Computed values

* Mn2SeTe [P3m1]: LDA (remark: not the ground state) volume 26.7 Å³/atom
* MgRh4Al3 [I41/amd]: PBEsol volume 13.4 Å³/atom
* ordered Sc0.75Al0.25N [P2_1/m]: PET-OMAD-S (machine-learned potential) volume 10.4 Å³/atom
* Y2ZrIr3 [P4/mmm]: PET-MAD-S 1.6 (machine-learned potential) volume 19.4 Å³/atom
* InTiF6 [R-3m]: HSE06 volume 12.7 Å³/atom
* Heusler Fe2MnSi, (001) biaxial strain, ε = +1.5%: PBEsol volume 10.7 Å³/atom [lab value: unstrained Fe2MnSi (Fm-3m): volume 10.92 Å³/atom (diffraction)]
* AlB6P7 [R3]: r²SCAN volume 12.7 Å³/atom
* Ni2LaSiN [Cmcm]: MACE-MPA-0 (machine-learned potential) volume 14.0 Å³/atom